rev-vdW-DF2 run on HfP2O6F2 [P-3m1] finished: V/N = 14 Å³ per atom
PET-OMAD-S+D3(BJ) (machine-learned potential) run on In4AlP4As [R3m], (11-20)-plane biaxial strain: -2% finished: elastic strain energy = 7.653 meV per atom, mean biaxial stress (tension positive) = -2.562 GPa
GW (G0W0 from PBE) run on HgBr2 [Cmc21] finished: calculated bandgap = 3.6 eV; vs measured: band gap = 3.6 eV (diffuse reflectance)
r2SCAN meta-GGA run on AlSr2NbO6 [P4/mmm], P4/mmm atomic arrangement with 67% mixed pairs finished: ρ_calc = 5.444 g/cm3, average distance from each atom to its closest neighbor = 2.100 angstrom, length of lattice vector a = 5.482 angstrom, lattice parameter c = 3.970 angstrom
DFT (PBEsol) run on MgPd2Ga [Fm-3m] finished: V/N = 15 Å³ per atom
rVV10 run on CS2 [C2/c] finished: G_Hill = 3.83 GPa, VRH-averaged elastic modulus E = 9.96 GPa, Poisson's ratio (Hill) = 0.301
PET-OMat-S (machine-learned potential) run on Ru4Pt2NiAl7 [C2/m] finished: G_Hill = 107.3 GPa, VRH-averaged elastic modulus E = 271.1 GPa, Poisson's ratio (Hill) = 0.263, polycrystalline P-wave velocity = 6.035 km s⁻¹, polycrystalline shear wave velocity = 3.422 km s⁻¹, θ_D^el = 475.9 K
DFT (PBEsol) run on La4BiSbSe2 [P2/m] finished: calculated bandgap = 0.0 eV
HSE06 hybrid DFT run on Rb2Cu2STe [Amm2], -1.5% [010] uniaxial strain finished: calculated E_g^dir = 2.589 eV
r2SCAN meta-GGA run on MnAlO3 [R-3] (remark: not the ground state) finished: V/N = 9 Å³ per atom
r2SCAN meta-GGA run on Au3Bi [I4/mmm] finished: ρ_calc = 16.24 g/cm3, average distance from each atom to its closest neighbor = 3.062 angstrom, length of lattice vector a = 4.331 angstrom, lattice parameter c = 8.723 angstrom, average distance from the Bi site to its 12 nearest neighbors = 3.070 angstrom
DFT (PBEsol) run on MnAu2Ag6 [P-1], +2% [100] uniaxial strain finished: largest Au–ligand distance in the first coordination shell = 2.915 angstrom, mean transverse normal strain = -0.793 %
optPBE-vdW run on AcRuCoO6 [P-31c] (remark: doubtful: it includes the strain energy of another functional's geometry) finished: E − E(P312 ordering) = -0.194 meV per atom
DFT (PBEsol) run on SmMn2Ge2 [I4/mmm] finished: formation energy = -0.4 eV per atom
HSE06 hybrid DFT run on CsRb2RhO4 [I-4m2] finished: V/N = 21 Å³ per atom
DFT-LDA run on alpha-SnSe finished: calculated E_g^dir = 0.620 eV; vs measured: smallest direct gap = 1.07 eV (orthorhombic (GeS-type, Pnma), single crystal, 20 K, photoreflectance)